DFT results

Crystal, Space group, Case, Theory, Remark, Result, experimental value
Ti4Co4Sb3As, P-43m, -, MACE-MPA-0+D3(BJ) (machine-learned potential), -, atomic volume 16.0 Å³ per atom, -
rocksalt TiN(001) surface, Fm-3m, 18.9 Å film, PBE, doubtful: it includes the strain energy of another functional's geometry, surface energy γ 1.15 J/m2, -
TiVSi4, C2, "Mn replacing Ti (Mn_Ti), 1 in 6", r2SCAN, doubtful, energy of substitution 1.84 eV, -
IrSbS(100) surface, Pmn21, 7.7 Å film, HSE06, "doubtful: the step to a band edge, which was taken from another method's bands, may not hold here", theoretical band gap 0.29 eV, -
laurite (RuS2), -, -, r²SCAN+rVV10, -, theoretical largest gap near EF 0.875 eV; theoretical E_LUMO − E_HOMO 0.875 eV, "band gap 1.4 eV (laurite, approximate value)"
SnGeSi3, R3m, "neutral Ge-site vacancy (V_Ge) (site 1 of 2), 30-atom cell", PBE, -, D(E) averaged from about 0.4 eV below to about 0.4 eV above EF 0.211 states/eV per atom, -
HgZnSeTe(11-20) surface, R3m, 8.6 Å film, HSE06, -, ionisation energy 5.78 eV, -
CdZnO2, P4/mmm, "neutral Zn-on-Cd antisite, 32-atom cell", PBEsol, doubtful, D(E) averaged from about 0.4 eV below to about 0.4 eV above EF 0.039 states/eV per atom, -
TaSiAs(100) surface, P4/nmm, 7.0 Å film, LDA, doubtful: it includes the strain energy of another functional's geometry, surface energy γ 2.23 J/m2, -
HgZnS2, P3m1, "neutral Hg vacancy (site 3 of 3), 36-atom cell", PBE, doubtful, M_tot per cell 0.119 μB; maximum local spin moment 0.030 μB, -
K9Te3HF2, P-3m1, -, PET-MAD-S 1.6 (machine-learned potential), -, bulk modulus B 21 GPa, -
CdSe, -, "(10-10)-cut slab, about 15 Å thick", HSE06, -, theoretical minimum vertical band gap 1.963 eV, -
FeCo2Ni2, I4/mmm, "(110) surface, 3.5 Å film", MEAM (force field), -, surface energy γ 2.08 J/m2, -
HfZrO4, Pc, "neutral O-site vacancy (V_O) (site 4 of 4), 24-atom cell, from the pure elements", MACE-MPA-0 (machine-learned potential), -, energy of formation 6.32 eV, -
1T-Li2MnO2, -, -, LAK, -, maximum local spin moment 4.501 μB, -
Cd2Zn3S3Se2(11-20) surface, R3m, 4.0 Å film, revTPSS, doubtful: it includes the strain energy of another functional's geometry, surface energy γ 0.26 J/m2, -
Ga2Al3P2As3, Cm, -, PET-OMat-S (machine-learned potential), -, GH 42.37 GPa; E_Hill 105.7 GPa, -
HfTi3O8, Cm, "neutral O-site vacancy (V_O) (site 1 of 8), 36-atom cell, from the pure elements", PBEsol, -, energy of formation 5.08 eV, -
tausonite (SrTiO3), -, "La replacing Sr (La_Sr), 1 in 8", TPSS, -, theoretical largest gap near EF 2.127 eV; theoretical E_LUMO − E_HOMO 0.000 eV, "undoped SrTiO3 (Pm-3m): band gap 3.31 eV (powder, diffuse reflectance)"
In5P2As3(11-20) surface, R3m, 8.6 Å film, rev-vdW-DF2, -, ionisation energy 5.16 eV, -
Sc4GaN5, C2/m, -, PBE, -, atomic volume 11.2 Å³ per atom, -
CsRbHfF6, P3m1, -, PBE, -, bulk modulus B 20 GPa, -
CdPbSeTe, P3m1, "(11-20) surface, 11.6 Å film", optB88-vdW, -, ionisation energy 5.04 eV, -
MnAs, Pnma, "(100) surface, 10.8 Å film", PBEsol, -, work function φ 4.85 eV, -
wurtzite MgSe(10-10) surface, P63mc, 14.6 Å film, HSE06@PBE, -, theoretical minimum vertical band gap 3.553 eV, "bulk MgSe (zinc blende, F-43m): band gap 4.05 eV (300 K)"
Mg2CdHg2S2Te3, Cm, -, r2SCAN, -, average electron effective mass 0.14 m0, -
L12 Pd3Pt, -, -, PBE, -, bulk modulus B 189 GPa, -
Cd2HgSTe2(010) surface, Imm2, 8.9 Å film, PBEsol, -, ionisation energy 5.18 eV, -
CaMn5S6(100) surface, C2/m, 16.6 Å film, PBE, not the ground state, D(E) averaged from about 0.2 eV below to about 0.2 eV above EF 0.426 states/eV per atom; spin polarization ratio near the Fermi energy 5.56 %; maximum local spin moment 4.189 μB, -
Hf3ZrO8, I-42m, "neutral O-site vacancy (V_O) (site 1 of 2), 24-atom cell, from the pure elements", PBEsol, -, energy of formation 6.17 eV, -
In4As3Sb, I-42m, -, MACE-MPA-0 (machine-learned potential), -, atomic volume 31.3 Å³ per atom, -
PdZnAl4, I422, -, PET-OMat-S (machine-learned potential), -, E_form -0.27 eV per atom, -